Computed values

Measurements on NiTe2 (P-3m1) find a band gap of 0 eV (a metal, no gap). Within r²SCAN+rVV10, 1T-nickel ditelluride is found to have a computed energy band gap of 0.00 eV.

Within r²SCAN+D4, TeCl2F2 [P-3, trigonal] is found to have a ΔEf of -1.43 eV/atom.

SnIn6Sc2C [R-3m, rhombohedral] was studied in r2SCAN, where its volume per atom equals 23.0 Å^3/atom.

GaTi2Sb3 [P-4m2, tetragonal] was studied in r2SCAN, where its ΔEf equals -0.42 eV/atom.

Within r²SCANh, Ti2Al [I4/mmm] is found to have a ρ of 4.13 g/cm3.

Within r²SCAN+rVV10, MgGa2Se4 [I-4] is found to have a highest zone-centre vibrational wavenumber excluding the longitudinal-optical (LO) shift of 291 cm-1, a frequency ω of the phonon with the highest Raman intensity of 135 cm-1, a differential Raman cross-section per unit volume of the most intense peak above 50 cm⁻¹ of 2038.4 10⁻⁹ per cm and steradian, a total Raman scattering efficiency above 50 cm⁻¹ (excluding LO modes) of 3652.2 10⁻⁹ per cm and steradian and a Raman peak area ratio A_strongest/A_total for non-LO modes above 50 cm⁻¹ of 56 %.

SnTiRa2O6 [P6_3mc, hexagonal] was studied in r2SCAN, where its magnetization M equals 0.00 Bohr magnetons per atom.

Within r2SCAN, CeBaN2 [P6_3/mmc, hexagonal] is found to have a ρ of 6.88 g/cm3, a formation energy with respect to competing phases of -102 meV atom⁻¹ and a cohesive energy (E_coh) of 5.17 eV/atom.

Within PBEsol with the coupling to phonons, Ca2Au2PbBi [P3m1] is found to have an electronic specific heat coefficient γ of 5.26 mJ/(mol K²).

GeOsS [Pmn2_1, orthorhombic] was studied in r2SCAN, where its high-frequency dielectric constant ε∞ (r2SCAN) equals 17.15.

Experimentally, YbTe (Fm-3m) has a volume of 32.31 Å³/atom (diffraction). Within PBEsol, at 300 K with vibrations, YbTe [Fm-3m] is found to have a PBEsol volume at 300 K including vibrational effects of 29.64 Å^3/atom.

Zn2LaAs2 [P-3m1, trigonal] was studied in PBEsol, where its electrical resistivity of a square nanowire 8 nm wide at 300 K equals 42.6 micro-ohm cm.

ZnTiB2O6 [R-3, rhombohedral] was studied in r2SCAN, where its ΔEf equals -2.61 eV/atom.

As measured, TiP (hexagonal, P63/mmc) has a density of 4.08 g/cm³ (298 K). Within PBEsol, titanium phosphide (TiP) [P6_3/mmc, hexagonal] is found to have a ρ of 4.27 g/cm3 and a DOS at EF of 0.77 per eV per atom.

Within r2SCAN, Sn4IrMg [P4/nbm, tetragonal] is found to have a ΔEf of -0.15 eV/atom.

BeBF5 [Cc, monoclinic] was studied in r²SCAN+rVV10 (remark: without LO-TO splitting), where its highest phonon wavenumber at q = 0 (without LO–TO splitting) equals 1331 cm-1.

Li5Al6H4 [P-3m1] was studied in r²SCAN+rVV10, where its computed energy band gap equals 0.00 eV.

CaY3Si4C2 [P2/m] was studied in r2SCAN, where its highest zone-centre vibrational wavenumber excluding the longitudinal-optical (LO) shift equals 1604 cm-1, its lowest optical phonon frequency equals 80 cm-1 and its root-mean-square vibrational frequency equals 387 cm-1.

Within r2SCAN, CoW5Ti2 [P4/mmm, tetragonal] is found to have a ρ of 14.54 g/cm3, a formation energy with respect to competing phases of 44 meV atom⁻¹, a cohesive energy (E_coh) of 6.86 eV/atom and a DOS at EF of 0.39 per eV per atom.

Within phonons alone in PBEsol, at 300 K, Ga9Co2Ba [P6/mmm, hexagonal] is found to have an electron MFP at 300 K of 15.9 nm.

Within r²SCAN+rVV10, lutetium tritelluride (LuTe3) [P2_1/m, monoclinic] is found to have a volume per atom of 31.5 Å^3/atom.

K4Cu3Sn20 [R3] (element: K) was studied in a learned potential, harmonic, on a structure that the potential relaxed and DFT didn't, where its frequency of the softest zone-centre optic mode with a machine-learning interatomic potential (negative when imaginary) equals 27 cm-1, its ML-potential frequency of the top Gamma-point phonon excluding the LO shift equals 214 cm-1, its lowest phonon frequency at cell-doubling wavevectors from a machine-learning potential (negative if imaginary) equals 11 cm-1, its most negative phonon frequency (MLIP, 0 if no imaginary modes) equals 0 cm-1, its maximum phonon frequency (machine-learning potential) equals 215 cm-1 and its average phonon frequency from a machine-learning interatomic potential equals 105 cm-1.

titanium oxyfluoride (TiOF2) [Cc, monoclinic] was studied in r²SCAN+rVV10, where its static dielectric constant equals 14.2.

Within r²SCAN+rVV10, Li3SbTe8 [I4/mmm, tetragonal] is found to have a ρ of 5.70 g/cm3, a formation energy with respect to competing phases of 86 meV atom⁻¹, a cohesive energy (E_coh) of 2.69 eV/atom and a DOS at EF of 0.43 per eV per atom.

Within r²SCAN+rVV10, MgLa3S4 [Pm-3m, cubic] is found to have a volume per atom of 24.4 Å^3/atom.

Within r²SCAN+rVV10 with independent particles and r²SCAN+rVV10's gap, ScYCl3 [C2/m, monoclinic] (gap: own, wavelength: 1550, thickness: 500) is found to have an ε∞ (IPA) of 8.37.

sodium cuprate(III) (NaCuO2) [C2/m, monoclinic] was studied in HSE06, where its computed direct band gap equals 2.86 eV.

Sn3Sr5TeBr14 [Imm2, orthorhombic] was studied in r²SCAN with spin-orbit coupling, where its VBM spin splitting (r2SCAN) equals 141 meV, its αR (VBM, r2SCAN) equals 0.73 eV Å, its single-axis spin fraction at the valence band edge in r²SCAN equals 98 %, its r²SCAN-calculated overall uniaxial share of spin polarisation at the valence band edge equals 98 % and its r2SCAN spin splitting at the conduction band minimum equals 13 meV.

RbAuSe [Cmcm] was studied in r²SCAN+rVV10, where its ρ equals 6.40 g/cm3, its formation energy with respect to competing phases equals -43 meV atom⁻¹ and its cohesive energy (E_coh) equals 3.26 eV/atom.

NaCa2ScO4 [Cm] was studied in HSE06, where its computed energy band gap equals 5.22 eV.

KNaLuF5 [P-1] was studied in HSE06, where its computed direct band gap equals 8.70 eV.

As measured, WO3 (P21/c) has an electronic permittivity of 5 (300 K). tungsten(VI) oxide (WO3) [P31m, trigonal] was studied in r2SCAN, where its ε_inf equals 4.74, its lowest optical phonon frequency equals 77 cm-1, its highest principal index of refraction equals 2.23 and its largest principal Born effective charge of W equals 11.20 e.